Simulation summary

| formula | space group | system | functional | remark | result | observed |
|---|---|---|---|---|---|---|
| EuCd₂P₂ | P3̄m1 | - | LDA | - | cell parameter a 4.235 Å; cell parameter along the c axis 6.830 Å | a = 4.324, c = 7.179 Å (powder X-ray diffraction) |
| Mn₂SiO₄ | Pnma | - | revTPSS | - | calculated band gap 1.43 eV | - |
| HoAu2 | I4/mmm | - | vdW-DF-cx | - | volume per atom 20.0 Å³/atom | volume = 20.15 Å³/atom (diffraction) |
| jeppeite (K₂Ti₆O₁₃) | C2/m | - | r2SCAN | - | cell parameter a 15.625 Å; b 3.787 Å; cell parameter along the c axis 9.138 Å; β 99.81 deg | - |
| Cr₂₃C₆ | Fm3̄m | - | r2SCAN+D3 | - | μ_spin(Cr) 2.09 μB | - |
| β-CoAl | - | - | AM05 | - | effective isotropic shear modulus μ 131 GPa; Young's modulus (isotropic average) 320 GPa; isotropic Poisson ratio ν 0.226; c11 328 GPa; c12 128 GPa; c13 128 GPa | Young's modulus = 294 GPa (B2) |
| TlInP₂Se₆ | P1̄ | - | PBE | it relaxed far from the starting structure | volume per atom 31.0 Å³/atom | volume = 26.06 Å³/atom (175 K, diffraction) |
| La₄Cu₆MnS₁₀ | P1̄ | - | BLYP | in its own antiferromagnetic order | magnetic moment per atom 0.00 Bohr magnetons per atom | - |
| orthorhombic perovskite NaOsO₃ | - | - | rVV10 | - | bulk elastic modulus 154 GPa | bulk modulus = 152 GPa (orthorhombic perovskite, synchrotron XRD compression to 41 GPa) |
| NH₄Cl | P4̄3m | - | BLYP | - | volume per atom 10.4 Å³/atom | - |
| sillenite Bi₁₂GeO₂₀ | - | - | r2SCAN+D3 | - | cell parameter a 10.126 Å | a = 10.146 Å (body-centred cubic) |
| cubic CoSe2 | Pa-3 | - | HSEsol | - | volume per atom 16.6 Å³/atom | volume = 16.76 Å³/atom (diffraction) |
| rhombohedral S | R-3 | - | r2SCAN+D4 | - | volume per atom 23.6 Å³/atom | volume = 24.10 Å³/atom (diffraction) |
| orthorhombic ZnSb | - | based on the r2SCAN crystal structure | G0W0 from HSE06 | - | calculated Eg^dir 0.98 eV | - |
| tetragonal CsPb2Br5 | I4/mcm | - | r2SCAN0 | - | volume per atom 35.2 Å³/atom | - |
| RbSb | P2₁2₁2₁ | lattice parameters and atomic positions from r2SCAN+rVV10 | CAM-B3LYP | - | calculated Eg^dir 3.49 eV | band gap = 0.88 eV |